Simulation summary

* MnNa2I4 (I-42m): DFT (r2SCAN) magnetic moment per atom 0.71 μ_B/atom
* PtCoMnSi (F-43m): DFT (r2SCAN) mass density 10.75 g/cm^3, signed distance to the hull of all other phases (positive above) 110 meV per atom, crystal binding energy relative to isolated atoms 5.09 eV atom⁻¹, total density of states (TDOS) at E_F 0.15 per eV per atom
* Rb2NiPdF6 (Fm-3m): DFT (PBE) mean atomic volume 15.2 Å^3/atom
* RuSbS (F-43m): DFT (PBE) ΔH_f -0.25 eV atom⁻¹
* ThCI3 (C2/m): r2SCAN+rVV10 mean atomic volume 34.3 Å^3/atom
* Co4Fe3Nb (Im-3m): DFT (r2SCAN) magnetic moment per atom 1.88 μ_B/atom
* Mg2Cu2Se2S (R-3m): HSEsol magnetic moment per atom 0.00 μ_B/atom
* LiNa2PO4 (Pc): G0W0 from r2SCAN offset of the lowest direct bandgap above the fundamental bandgap in one-shot GW before excitonic corrections 0.11 eV
* Sc2ClF5 (P2/m): hybrid DFT (HSE06) calculated energy gap 6.10 eV
* ReBa2O4 (I4/mmm): DFT (r2SCAN) largest atomic magnetic moment 1.21 Bohr magnetons, saturation magnetic polarisation J_s 0.00 T, energy by which FM order is favored over the best competing order -466 meV per magnetic atom
* Sr2Rb2Te2O9 (P-3m1): r2SCANh calculated energy gap 1.33 eV
* Cs2MgHgF6 (P63/mmc): HSEsol magnetic moment per atom 0.00 μ_B/atom
* Fe5Tl3O9 (P-1): DFT (r2SCAN) largest atomic magnetic moment 3.85 Bohr magnetons, saturation magnetic polarisation J_s 0.00 T, energy by which FM order is favored over the best competing order -291 meV per magnetic atom
* Pd2CaGe2 (I4/mmm): DFT (r2SCAN) modulus of rigidity 31 GPa, E 84 GPa
* SnPbCs2 (Pnn2): r2SCAN+rVV10 mass density 4.98 g/cm^3, crystal binding energy relative to isolated atoms 2.34 eV atom⁻¹
* VMgCuO4 (Cmcm): DFT (r2SCAN) mean atomic volume 11.0 Å^3/atom
* TaWSe4 (Pmma): r2SCAN+rVV10 mean atomic volume 21.4 Å^3/atom
* BeCaSiO4 (P1): r2SCAN+U, at the excited state's structure depth of the Eu²⁺ 5d level below the conduction band minimum 0.77 eV
* Co2(AsO4)Cl (I41/amd): r2SCAN+U maximal altermagnetic spin-splitting energy 0.24 eV, average altermagnetic spin splitting 0.052 eV, stabilization energy of the best altermagnetic state over the best non-altermagnetic state 2.2 meV per magnetic atom
* Ta7Hf6B16 (Imm2): DFT (r2SCAN) magnetic moment per atom 0.00 μ_B/atom
* AlAsO4 (aluminum arsenate) (I-4): r2SCAN0 calculated min. direct gap 7.93 eV, mass density 2.80 g/cm^3, signed distance to the hull of all other phases (positive above) 11 meV per atom [experiment: AlAsO4 (P3121): density = 3.25 g/cm³]
* NbLiSiO5 (Cc): DFT (r2SCAN) magnetic moment per atom 0.00 μ_B/atom
* PdRhY2(331) (Fm-3m): DFT (r2SCAN) surface energy γ 1.28 J/m^2
* Au5MnY3 (R-3): DFT (PBE) mean atomic volume 21.4 Å^3/atom [experiment: volume = 20.97 Å³/atom (293 K, diffraction)]
* Ca2Mg3ZnP4 (Pm): r2SCANh mean atomic volume 20.9 Å^3/atom
* CuZr5Si3 (P6_3/mcm): DFT (r2SCAN) ΔH_f -0.71 eV atom⁻¹
* Cu3RbO4 (P4/mmm): r2SCAN+rVV10 magnetic moment per atom 0.00 μ_B/atom
* MoCaO3 (Imma): DFT (r2SCAN) largest atomic magnetic moment 0.86 Bohr magnetons, saturation magnetic polarisation J_s 0.00 T, magnitude of the spin polarization at the Fermi level 0.0 %, energy by which FM order is favored over the best competing order -101 meV per magnetic atom
* LiPO3 (lithium metaphosphate) (C2/c): hybrid DFT (HSE06) magnetic moment per atom 0.00 μ_B/atom
* PbFCl-type europium oxychloride (P4/nmm): r2SCAN+rVV10 mean atomic volume 17.5 Å^3/atom [experiment: volume = 17.54 Å³/atom (diffraction)]
* CsGeI3 (R3m): G0W0 with spin-orbit coupling calculated energy gap 1.33 eV [experiment: band gap = 1.6 eV]
* MgNaN (P4/nmm): hybrid DFT (HSE06) calculated min. direct gap 1.96 eV